According to HSE, InAl4AsSb4 in R3m has a calculated smallest valence-to-conduction band gap at the same k-point of 0.539 eV. At the r²SCAN level, the (001) surface of BiInO3 in Pnma (11.2 Å film) shows a calculated smallest valence-to-conduction band gap at the same k-point of 2.623 eV. At the HISS level, the (110) surface of HgZnSSe in P2221 (8.1 Å film) shows a calculated smallest valence-to-conduction band gap at the same k-point of 2.562 eV. At the HSE level, cubic UN2(111) in Fm-3m (slab thickness = 15.1 Å) shows a calculated smallest valence-to-conduction band gap at the same k-point of 1.766 eV. According to r²SCAN, the (110) surface of Rb2KRhF6 in Fm-3m (12.6 Å film) has a calculated smallest valence-to-conduction band gap at the same k-point of 2.399 eV. According to r²SCAN, trigonal Li3AcBi2(11-20) in P-3m1 (slab thickness = 7.1 Å) has a calculated smallest valence-to-conduction band gap at the same k-point of 0.686 eV. According to HSE, monoclinic Pb2SeTe in C2/m has a calculated smallest valence-to-conduction band gap at the same k-point of 0.982 eV. Measurements on PbSe0.5Te0.5 (alloy, Fm-3m) find a band gap of 0.3 eV (300 K, optical gap). According to r2SCAN+rVV10, a nanosheet of monoclinic BaSbSe2F in P21/c (2-layer stack) has a calculated smallest valence-to-conduction band gap at the same k-point of 1.483 eV. According to HSE, monoclinic AgP3O8(110) in C2/m (slab thickness = 12.3 Å) has a calculated smallest valence-to-conduction band gap at the same k-point of 4.388 eV. At the vdW-DF2 level, tetragonal Sr3PbTe4(110) in P4/mmm (slab thickness = 9.8 Å) shows a calculated smallest valence-to-conduction band gap at the same k-point of 1.285 eV. At the r2SCAN+SOC level, monoclinic In5P2As2Sb in Cm (remark: doubtful: the gap is so narrow that the bands may be crossed or inverted) shows a calculated smallest valence-to-conduction band gap at the same k-point of 0.111 eV. According to HISS+SOC, monoclinic Ag2HgGeS3Se(010) in Cm (slab thickness = 4.0 Å) has a calculated smallest valence-to-conduction band gap at the same k-point of 3.316 eV. At the HSE level, orthorhombic SrMgZn2F8(010) in Cmmm (slab thickness = 10.6 Å) shows a calculated smallest valence-to-conduction band gap at the same k-point of 6.607 eV. At the GGA-PBEsol level, monoclinic Ba4SiCl4 in C2/m shows a calculated smallest valence-to-conduction band gap at the same k-point of 0.256 eV. According to HISS, tetragonal AlP(001) in P42/mnm (slab thickness = 3.9 Å) has a calculated smallest valence-to-conduction band gap at the same k-point of 3.687 eV. Measurements on bulk AlP (zincblende, F-43m) find a smallest direct gap of 3.63 eV (4 K, optical). At the HISS level, orthorhombic Ga3Al2P4Sb(010) in Imm2 (slab thickness = 4.0 Å) shows a calculated smallest valence-to-conduction band gap at the same k-point of 1.904 eV.